DFT results

crystal  symmetry  theory  V/N [Å³/atom]  measured
hexagonal PuNiAl  P-62m, #189  r²SCAN  17.8  -
C40 TaSi2  P6222  r²SCAN  14.4  volume = 14.47 Å³/atom (diffraction)